1. ZnCl₂ (zinc chloride), sheet, strained -1% along both in-plane axes: PET-MAD-S 1.6 (machine-learned potential) (remark: without LO-TO splitting) highest-frequency Γ mode without LO–TO splitting 273 cm⁻¹
2. Bi₂VSr [I4/mmm]: SevenNet-0 (machine-learned potential) (remark: without LO-TO splitting) highest-frequency Γ mode without LO–TO splitting 175 cm⁻¹
3. LuIn3 [Pm-3m], -1.2% biaxial strain in the (001) plane: DFT-PBEsol (remark: doubtful) mean carrier speed at the Fermi energy 7.135 10⁵ m/s
4. PbS (lead sulfide), sheet: revPBE theoretical minimum vertical band gap 1.704 eV
5. MgGeZn₂O₄ [Cm]: DFT-PBE mean distance d_avg of the 4 nearest atoms from the Ge site 2.218 Å
6. PbCa₃ [Pm3̄m], uniaxial strain ∥ [001]: +0.8%: DFT-PBEsol density 4.351 g/cm3, mean distance to the closest neighbouring atom 3.524 Å, shortest Pb–neighbor distance in the first coordination shell 3.524 Å, distance from Pb to its farthest first-shell neighbor 3.541 Å, mean transverse strain ε_trans -0.186 %
7. Na₃PAs₂Cl₂ [Fmm2], lattice fixed to that of Na₃PAs₂Br₂: DFT-PBEsol theoretical minimum vertical band gap 0.869 eV
8. HfO2 [Pca21]: DFT-PBE (remark: doubtful: it includes the strain energy of another functional's geometry) E − E(P21/c) 26.28 meV/atom
9. LaKTe₂ [R3̄m], uniaxial strain ∥ [11̄00]: +3%: revPBE cell volume per atom 41.7 Å³ per atom [experimental value: unstrained LaKTe2 (R-3m): volume = 38.36 Å³/atom (diffraction)]
10. tetragonal barium titanate [P4mm]: DFT-PBEsol a 3.963 Å, cell parameter along the c axis 4.061 Å, density 6.073 g/cm3, mean distance to the closest neighbouring atom 2.086 Å, shortest Ti–neighbor distance in the first coordination shell 1.838 Å, distance from Ti to its farthest first-shell neighbor 2.223 Å [experimental value: a = 3.992, c = 4.036 Å (tetragonal, bulk), density = 6 g/cm³ (300 K)]
11. BaSi (barium monosilicide) [Cmcm]: PET-OMat-S (machine-learned potential) cell volume per atom 32.0 Å³ per atom [experimental value: volume = 30.97 Å³/atom (diffraction)]
12. AlZr₂Mn [Fm3̄m]: PET-OMat-S (machine-learned potential) enthalpy of formation -0.20 eV per atom